Simulation summary

Crystal & Space group & System & Functional & Result & measured \\
\hline
wolframite-type NiMoO4 & P2/c & - & r²SCAN+rVV10 & density 5.83 g/cm³; decomposition energy ΔE$_{d}$ (compound minus competing phases) -83 meV per atom; cohesive energy per atom 5.60 eV/atom & - \\
LiNb5O8 & P21/c & - & r²SCAN & calculated direct band gap 0.10 eV & - \\
(0001)-oriented NiPt$_{2}$Sn$_{6}$ surface & P$\bar{3}$m1 & - & RPBE & energy of carbon adsorption with the revised Perdew–Burke–Ernzerhof (RPBE) functional 4.51 eV; E$_{ads}$ of CH$_{3}$ (RPBE) 0.85 eV; RPBE adsorption energy of C relative to that of CH$_{3}$ 3.66 eV & - \\
CsGa$_{5}$Se$_{12}$Zn$_{4}$ & No. 1 & - & r²SCAN+rVV10 & net magnetic moment μ 0.00 μB per atom & - \\
Lu$_{2}$N & P6$_{3}$/mmc & - & r²SCAN & volume per atom 18.7 Å^3/atom & - \\
zircon-type lutetium orthovanadate & - & neutral O vacancy (Vac$_{\mathrm{O}}$) & r²SCAN+rVV10 & total magnetic moment change ΔM upon vacancy formation 0.00 μB & - \\
monazite lanthanum phosphate & - & - & HSE & volume per atom 12.9 Å^3/atom & volume = 12.74 Å³/atom (diffraction) \\
Sc$_{2}$Ti$_{8}$C$_{9}$ & C2/m & - & r²SCAN & density 4.54 g/cm³; decomposition energy ΔE$_{d}$ (compound minus competing phases) 10 meV per atom; cohesive energy per atom 6.91 eV/atom; electronic density of states at the Fermi level N(E$_{F}$) 0.16 per eV per atom & - \\
Li3NiFeSc3O8 & R-3m & - & r²SCAN+U & modulus of rigidity 79 GPa; modulus of elasticity 197 GPa & - \\
Ag2CdSnSe2S2 & C2 & - & HSE & calculated direct band gap 1.20 eV & - \\
HgMo2Te4 & P-3m1 & - & r²SCAN+rVV10 & decomposition energy ΔE$_{d}$ (compound minus competing phases) 11 meV per atom & - \\
LiSr$_{4}$Tl$_{12}$ & Im$\bar{3}$m & - & r²SCAN & modulus of rigidity 13 GPa; modulus of elasticity 35 GPa & - \\